DFT results

Lu1 O3 Rh1 [Pnma, orthorhombic]
functional: HSE06
computed E$_g$: 2.8 eV
experiment: band gap = 2.2 eV (perovskite, approximate)

Cs2 H4 Mg1 [Pnma, orthorhombic]
functional: HSE06
computed E$_g$: 4.9 eV

Ge1 Li2 Te4 Tl2 [Ibam, orthorhombic]
functional: HSEsol
computed E$_g$: 0.9 eV

Bi3 Sc1 Se6 [R$\bar{3}$, rhombohedral]
functional: HSE06
computed E$_g$: 1.8 eV

Ag1 Cd2 In1 S4 [I$\bar{4}$2m, tetragonal]
functional: DD-r2SCANH with spin-orbit coupling
computed E$_g$: 2.1 eV

Gd6 Ir1 O12 [R$\bar{3}$, rhombohedral]
functional: r²SCAN
computed E$_g$: 1.0 eV

Li4NH [I41/a]
functional: HSE06
computed E$_g$: 3.0 eV

As8 Te3 [R$\bar{3}$m, rhombohedral]
functional: HSE06
computed E$_g$: 0.0 eV

Be3 O4 Sr1 [P$\bar{6}$2c, hexagonal]
functional: r²SCAN
computed E$_g$: 4.7 eV

MAX-phase Zr$_2$GaC
functional: r²SCAN
computed E$_g$: 0.0 eV

Li1 S2 Si1 [P2/m, monoclinic]
functional: HSE06
computed E$_g$: 3.0 eV

I-Cu$_2$MoS$_4$ [I$\bar{4}$2m, tetragonal]
functional: an optimally tuned hybrid with spin-orbit coupling
computed E$_g$: 2.0 eV

fluorite CeO$_2$
functional: HSE06
computed E$_g$: 3.5 eV
experiment: band gap = 3.2 eV (fluorite, single crystal, UV-visible absorption)

Sc1 Te4 [P4/mcc, tetragonal]
functional: HSE06
computed E$_g$: 0.0 eV

CuGaSeS [I212121]
functional: HSE06
computed E$_g$: 1.7 eV
experiment: CuGaSeS (I-42d): optical gap = 1.92 eV (temperature not clearly stated, probably 77 K, absorption)

Gd2 Nb1 O7 Sc1 [Imma, orthorhombic]
functional: HSE06
computed E$_g$: 4.1 eV